DFT results

* Bi2Se2Te in I-4m2: DFT-PBEsol (remark: doubtful: the gap is so narrow that the bands may be crossed or inverted) computed smallest valence-to-conduction band gap at the same k-point 0.450 eV; vs expt.: Bi2Se2Te (alloy, R-3m): band gap = 0.25 eV (ARPES at 10-80 K)
* TlGeI3 in R3m, No. 160, under uniaxial strain of +1.6% in the [0001] direction, other dimensions fixed: GW (G0W0 from PBE) computed smallest valence-to-conduction band gap at the same k-point 1.586 eV
* BiAgO2 in Pmc2_1, No. 26: DFT-PBE computed smallest valence-to-conduction band gap at the same k-point 0.948 eV
* Mo2W2Se7Te in Cm, No. 8, biaxial ε∥ = +1.5%, (100) plane: optB88-vdW computed smallest valence-to-conduction band gap at the same k-point 1.055 eV
* InGaTe2, sheet: DFT (LDA) computed smallest valence-to-conduction band gap at the same k-point 1.536 eV
* spinel zinc gallate: DFT-HSE06 computed smallest valence-to-conduction band gap at the same k-point 4.532 eV
* rock-salt cesium chloride in Fm-3m, No. 225: GW (G0W0 from PBEsol) computed smallest valence-to-conduction band gap at the same k-point 7.668 eV; vs expt.: CsCl (Pm-3m): band gap = 8.3 eV
* CuPt-ordered GaP0.5As0.5: DFT-PBEsol computed smallest valence-to-conduction band gap at the same k-point 0.957 eV; vs expt.: GaP0.5As0.5 (alloy, F-43m): smallest direct gap = 2.04 eV (polycrystal, 1e+17 carriers per cm³, 300 K, electroreflectance)
* AlGaB2N4 in Cm, No. 8, biaxial ε∥ = -2.4%, (001) plane: HSE06@PBE computed smallest valence-to-conduction band gap at the same k-point 5.209 eV
* defect chalcopyrite mercury gallium selenide in I-4, No. 82: GW (G0W0 from PBE) computed smallest valence-to-conduction band gap at the same k-point 1.797 eV; vs expt.: smallest direct gap = 1.95 eV (thiogallate, 300 K, optical)
* ZrHfSr2O6 in Pmm2, No. 25: HSE06@PBE computed smallest valence-to-conduction band gap at the same k-point 5.744 eV
* La2ScYO6 in P-3m1, No. 164: GW (G0W0 from PBEsol) computed smallest valence-to-conduction band gap at the same k-point 3.505 eV
* PZT 50/50 in P4/mmm, No. 123, initial space group P4/mmm: DFT-PBE computed smallest valence-to-conduction band gap at the same k-point 1.686 eV
* TiSnS4, sheet, -1% biaxial strain in its plane: DFT-HSE06 computed smallest valence-to-conduction band gap at the same k-point 1.588 eV
* TiPbBr6 in P312, No. 149: vdW-DF-C09 computed smallest valence-to-conduction band gap at the same k-point 1.421 eV
* Mg3Hg2S4Se in R3m, No. 160, +2% biaxial strain in (0001), no Poisson relaxation: DFT-PBEsol computed smallest valence-to-conduction band gap at the same k-point 0.212 eV
* rutile nickel(II) fluoride in P4_2/mnm, No. 136: r2SCAN+rVV10 computed smallest valence-to-conduction band gap at the same k-point 3.038 eV; vs expt.: band gap = 9.0 eV
* Sn2ScKO6 in Pmm2, No. 25: PBEsol+U computed smallest valence-to-conduction band gap at the same k-point 1.346 eV
* BC2N in P222_1, No. 17: GW (G0W0 from PBE) computed smallest valence-to-conduction band gap at the same k-point 3.538 eV
* ordered SnS1.5Se0.5 in P3m1, No. 156, +1% biaxial strain in (0001), no Poisson relaxation: GW (G0W0 from LDA) computed smallest valence-to-conduction band gap at the same k-point 1.390 eV
* MgCd2Te3 in P63mc: DFT-PBEsol computed smallest valence-to-conduction band gap at the same k-point 1.058 eV
* cubic zirconium dioxide in Fm-3m, No. 225: DFT-PBEsol computed smallest valence-to-conduction band gap at the same k-point 3.752 eV; vs expt.: ZrO2 (monoclinic, P21/c): smallest direct gap = 5.3 eV (electron energy loss spectroscopy)
* Al3AsSb2 in P3m1, No. 156: GW (G0W0 from PBE) computed smallest valence-to-conduction band gap at the same k-point 1.129 eV
* ordered Cd0.5Zn0.5Se in R3m, No. 160: revPBE computed smallest valence-to-conduction band gap at the same k-point 0.863 eV; vs expt.: Cd0.5Zn0.5Se (alloy, F-43m): band gap = 2.1 eV (experimental value quoted from Adachi's 2009 compilation)